Computed values

tetragonal Zr$_{2}$Ni$_{2}$Sn (P4/mbm) / r2SCAN / cell volume per atom: 17.1 Å³ per atom [expt.: volume 17.05 Å³/atom (diffraction)]